L12 Fe3Pt (Pm-3m, No. 221); revTPSS; spin moment of iron: 2.76 μ_B; spin moment of platinum: 0.40 μ_B; vs measured: ordered moment 2.7 μB (Cu3Au type, for Fe, 4.2 K, atomically ordered), ordered moment 0.5 μB (Cu3Au type, for Pt, 4.2 K, atomically ordered)
CuFeS2 (I-42d, No. 122); HSE06+D3 (remark: D3 may have made this false); spin moment of iron: 3.64 μ_B; vs measured: ordered moment 3.9 μB (chalcopyrite, for Fe)
kagome Fe3Sn2 (R-3m, No. 166); HSEsol; spin moment of iron: 2.98 μ_B; vs measured: ordered moment 2.1 μB (single crystal, for Fe, 5 K, saturation magnetization per Fe)
magnetite (Fe3O4); PBE+D3 (remark: D3 may have made this false); spin moment of iron: 3.38 μ_B; vs measured: ordered moment 3.6 μB (single crystal, for Fe, 298 K, B (octahedral) site, possibly 1.2% Ti, room temperature uncertain)
M-type hexaferrite PbFe12O19; HSEsol; spin moment of iron: 3.97 μ_B; spin moment of oxygen: 0.39 μ_B
CdCl2-type FeCl2; GGA-PBE; spin moment of iron: 3.49 μ_B; vs measured: ordered moment 4.2 μB (for Fe, 4.2 K)
FeAl (Pm-3m, No. 221); GGA-PBEsol; spin moment of iron: 0.70 μ_B; vs measured: ordered moment 0 μB (for Fe)
inverse Heusler Fe2CoGa; PBE0; spin moment of iron: 3.24 μ_B; spin moment of cobalt: 1.90 μ_B
Fe2As (P4/nmm, No. 129); HSE06; spin moment of iron: 3.47 μ_B; vs measured: ordered moment 2.05 μB (for Fe, 290 K, Fe II site)
D03 Fe3Ga (Fm-3m, No. 225); r2SCAN+D3; spin moment of iron: 2.68 μ_B; vs measured: ordered moment 1.5 μB (for Fe, 298 K, site A)
beta-FeSe (P4/nmm); r²SCAN; spin moment of iron: 3.07 μ_B
Fe4O5 (Cmcm, No. 63); B3LYP; spin moment of iron: 3.86 μ_B; spin moment of oxygen: 0.21 μ_B
Fe2(SeO3)3 (P63/m); r²SCAN; spin moment of iron: 3.84 μ_B
L12 FePd3 (Pm-3m); r²SCAN; spin moment of iron: 3.57 μ_B; spin moment of palladium: 0.35 μ_B; vs measured: ordered moment 2.7 μB (Cu3Au type, for Fe), ordered moment 0.51 μB (powder, for Pd, 300 K, neutron diffraction with magnetization)
FeAl2O4 (Fd-3m, No. 227); LAK; spin moment of iron: 3.30 μ_B
NdFeO3 (Pnma, No. 62); vdW-DF3-opt2 (remark: 4f moments left out); spin moment of iron: 3.51 μ_B; vs measured: ordered moment 4.57 μB (for Fe, 43 K, neutron powder diffraction)
LuFe2O4 (R-3m, No. 166); r2SCAN+U; spin moment of iron: 3.79 μ_B
Pb4FeSb6S14 (P21/c, No. 14); PBE0; spin moment of iron: 3.50 μ_B
o-Fe7C3 (Pnma, No. 62); revPBE+D3; spin moment of iron: 1.84 μ_B
La4FeSb2Se10 (Pbcm, No. 57); PBE+D3 (remark: D3 may have made this false); spin moment of iron: 3.02 μ_B
spinel CdFe2O4 (Fd-3m, No. 227); HSEsol; spin moment of iron: 4.03 μ_B
cubic FeGe; PBE+D3; spin moment of iron: 1.12 μ_B; vs measured: ordered moment 1 μB (cubic B20, for Fe, quoted from earlier work)
BaFeF4 (Cmc21, No. 36); GGA-PBE; spin moment of iron: 3.29 μ_B; vs measured: ordered moment 4.1 μB (for Fe, 4.2 K)
monoclinic Fe4Al13; revPBE+D3; spin moment of iron: 0.00 μ_B